According to DFT-PBE, Hf2Ni4Si7Ti2 in No. 139 has an a of 12.74 Å and a unit-cell parameter c of 5.027 Å.
At the DFT-PBEsol level, ordered Sn0.25Ge0.25Si0.5O2 in No. 44 ((100) biaxial strain, ε = +1.2%) shows a largest Ge–ligand distance in the first coordination shell of 1.950 Å and a lattice strain perpendicular to the (100) planes of -0.476 %.
At the DFT-PBEsol level, Pd4PtRuSi6 in No. 121 shows a calculated energy gap of 0.00 eV.
Experimentally, HfGeO4 (I41/a) at ambient pressure has a volume of 10.34 Å³/atom (diffraction). At the DFT-PBE level, hafnium germanate in No. 115 (at 20 GPa) shows a volume per atom of 9.8 Å^3/atom.
At the PBE+D3(BJ) level, BrMgNZn in No. 160 shows an a of 3.353 Å, a unit-cell parameter c of 18.30 Å, a mass per unit volume of 5.134 g/cc and a ⟨d_NN⟩ of 2.286 Å.
According to PBEsol0, scandium aluminate in No. 167 (at 5 GPa) has a calculated energy gap of 6.57 eV.
At the DFT-PBEsol level, ordered Sn0.5Ge0.25Si0.25Se2 in No. 35 shows a formation enthalpy of -0.08 eV atom⁻¹.
According to DFT-r2SCAN, Ta4GeC3 in P-43m has a softest optical mode frequency at q = 0 (negative if unstable) of 97.71 1/cm.
According to MACE-MPA-0 (machine-learned potential), Ba2OS in No. 166 has a formation enthalpy of -2.25 eV atom⁻¹.
According to WC, a 2D form of ordered In0.5Ga0.5S (biaxial in-plane strain ε = -2%) (remark: doubtful) has an orientationally averaged effective hole mass (harmonic average) of 3.239 m₀.
According to DFT-PBEsol, CdSnPAs in R3m (-0.8% uniaxial strain along [0001]) has a volume per atom of 26.7 Å^3/atom.
According to SevenNet-l3i5 (machine-learned potential), As3B2Ga in No. 156 has a volume per atom of 16.2 Å^3/atom.
According to GFN1-xTB (tight binding), MoNbS8W2 in No. 156 has a volume per atom of 17.0 Å^3/atom.
Experiment gives MgS (Fm-3m) a bulk modulus of 78.9 GPa (powder, high-pressure equation of state). At the DFT-r2SCAN level, rocksalt magnesium sulfide in No. 225 shows a K_0 of 80 GPa.
Measurements on unstrained MnPtSn (F-43m) find a saturation moment per atom of 1.17 μB (ground state). According to DFT-PBE, C1b MnPtSn ((111) plane strained biaxially by +2%, remaining dimensions unchanged) has a net magnetization of 1.22 μ_B/atom.
At the PET-OMat-S (machine-learned potential) level, Co2NiPt in No. 12 shows a softest optical mode frequency at q = 0 (negative if unstable) of 115.1 1/cm.
According to PBE+U, Ni3O6Sb in No. 146 has a maximum local spin moment of 1.770 μB.
At the DFT-PBEsol level, a sheet of MgO (remark: doubtful: it includes the strain energy of another functional's geometry) shows a formation enthalpy of -2.30 eV atom⁻¹.
At the DFT (LDA) level, AlMg4Sr in No. 187 shows a mass per unit volume of 2.374 g/cc, a ⟨d_NN⟩ of 3.001 Å, an a of 5.775 Å, a unit-cell parameter c of 10.26 Å and a mean radius of the first coordination shell around the aluminum site of 2.975 Å.
According to DFT-PBEsol, AuCu3Ge4 in No. 10 (+3% [100] uniaxial strain, lateral dimensions fixed) has a density of states within about 0.2 eV of the Fermi energy of 0.359 states/eV per atom, a strain energy of 7.802 meV per atom and a σ_uniaxial (tensile > 0) of 5.268 GPa.
According to r²SCAN+D3(BJ)-ATM+SOC, C4NbTaVZr in No. 160 (remark: doubtful: it includes the strain energy of another functional's geometry) has a formation enthalpy of -0.74 eV atom⁻¹.
According to PET-OMAD-S (machine-learned potential), SiGeC14 in Imm2 (-1.5% biaxial strain in the (001) plane) has a strain energy of 7.584 meV per atom and an average in-plane stress (tensile positive) of -11.84 GPa.
At the DFT-PBEsol level, NiW in P4/mmm shows a density of states within about 0.2 eV of the Fermi energy of 0.907 states/eV per atom, a mean Fermi speed of 4.214 10⁵ m/s, a G_VRH of 112.5 GPa, a modulus of elasticity (Hill average) of 298.3 GPa, an elastic modulus C11 of 522.5 GPa and an elastic modulus C12 of 131.9 GPa.
At the DFT-PBEsol level, Ti4TaNb2Al9 in Pmmm (+2% biaxial strain in the (010) plane) shows a density of states within about 0.4 eV of the Fermi energy of 0.617 states/eV per atom.